DFT results

Within optB88-vdW, Rb2HfCl4Br2 in I4/m, tetragonal is found to have a V/N of 30.1 Å³/atom.
Within DFT-LDA, the beryllium zinc telluride BeZn3Te4 in P-4m2, tetragonal (+2.4% biaxial strain in the (100) plane) is found to have a V/N of 26.5 Å³/atom.
Zn3PI3 in Pm (-1.2% uniaxial strain along [100]) was studied in PET-OMat-S (machine-learned potential), where its V/N equals 30.9 Å³/atom.
Within MACE-MPA-0+D3(BJ) (machine-learned potential), TiSn2S3Se3 in R3, rhombohedral is found to have a V/N of 22.3 Å³/atom.
the cadmium mercury zinc sulfide CdHg2ZnS4 in Cm, monoclinic (-1% uniaxial strain along [100]) was studied in r2SCAN meta-GGA, where its V/N equals 24.0 Å³/atom.
the lanthanum palladium tin arsenide La2Pd2SnAs in P-6m2, hexagonal (at 2 GPa) was studied in DFT (PBEsol), where its V/N equals 22.8 Å³/atom.
the magnesium bismuth oxide MgBi2O6 in P42/mnm, tetragonal was studied in r2SCAN+SOC, where its V/N equals 12.7 Å³/atom.
Within PET-MAD-S 1.6 (machine-learned potential), the potassium gold selenide KAuSe2 in P4/mbm, tetragonal is found to have a V/N of 27.9 Å³/atom. Experiment gives KAuSe2 (P4/mbm) a volume of 27.16 Å³/atom (diffraction).
the cesium sodium palladium hydride CsNaPdH2 in I4mm, tetragonal (-1.5% biaxial strain in the (001) plane) was studied in DFT-LDA, where its V/N equals 19.7 Å³/atom.
Within SG4, W3Ta4Mo5 in Imm2 is found to have a V/N of 16.1 Å³/atom.
Within HSE06 hybrid DFT, BaNi2As2 in P-3m1 is found to have a V/N of 20.5 Å³/atom.
Within HSE06 hybrid DFT, rock-salt ScSe in Fm-3m (-0.75% biaxial strain in the (110) plane) is found to have a V/N of 19.9 Å³/atom. In the lab, unstrained ScSe (Fm-3m) shows a volume of 20.09 Å³/atom (diffraction).
Within PET-OMat-S+D3(BJ) (machine-learned potential), Mg2ZnO3 in I4/mmm (+0.8% uniaxial strain along [001]) is found to have a V/N of 9.6 Å³/atom.
Within DFT-LDA, GeSi2 in I41/amd (at 0.5 GPa) is found to have a V/N of 20.4 Å³/atom.
C15 LaRu2 in Fd-3m was studied in HSE06 hybrid DFT, where its V/N equals 18.6 Å³/atom. In experiments on it, the volume is 19.49 Å³/atom (diffraction).
Ba3Sr3P3ICl2 in Cm (-2.4% biaxial strain in the (001) plane) was studied in r2SCAN meta-GGA, where its V/N equals 33.7 Å³/atom.